Computed values

Al2Se5 (I4/m), ε_biax = +0.5% in the (001) plane by PET-MAD-S 1.6 (machine-learned potential) => atomic volume 25.5 Å³/atom
SrAu2Ga (R-3m) by r²SCAN => atomic volume 23.7 Å³/atom
InGa2P2As (I-4m2), at 3 GPa by r²SCAN => atomic volume 22.0 Å³/atom
BaGa (R-3m), +1.5% [11-20] uniaxial strain by r²SCAN => atomic volume 39.8 Å³/atom
TaPd2 (Immm), -2.25% [001] uniaxial strain by HSE06 => atomic volume 15.4 Å³/atom; vs experimental value: unstrained TaPd2 (Immm): volume = 15.36 Å³/atom (diffraction)
silicon carbide (SiC) (P42/mnm) by GFN1-xTB (tight binding) => atomic volume 11.9 Å³/atom; vs experimental value: SiC (R3m): volume = 10.33 Å³/atom (diffraction)
BaCl4 (P-1) by r²SCAN+D3(BJ)-ATM => atomic volume 28.5 Å³/atom
molybdenum mononitride (MoN) (P63/mmc), ε_biax = +1.2% in the (11-20) plane by SevenNet-0 (machine-learned potential) => atomic volume 10.3 Å³/atom; vs experimental value: unstrained MoN (P63mc): volume = 10.01 Å³/atom (diffraction)
CsMg4As3 (P4/mmm) by PBEsol => atomic volume 26.4 Å³/atom
CaBi2S4 (R-3m) by LDA => atomic volume 24.0 Å³/atom
Y2ScInN4 (Pmmm) by r²SCAN => atomic volume 13.5 Å³/atom
CaSe2 (C2/m) by r²SCAN => atomic volume 29.8 Å³/atom
CrNi (P4/mmm) by r²SCAN => atomic volume 10.8 Å³/atom
GaB3N4 (P-43m) by LDA => atomic volume 7.0 Å³/atom
magnesium metasilicate post-perovskite (Cmcm) by vdW-DF-C09 => atomic volume 8.3 Å³/atom; vs experimental value: MgSiO3 (Pbca): volume = 10.39 Å³/atom (diffraction)
Ba6CoNi2Ge3 (Cm) by PBEsol => atomic volume 33.9 Å³/atom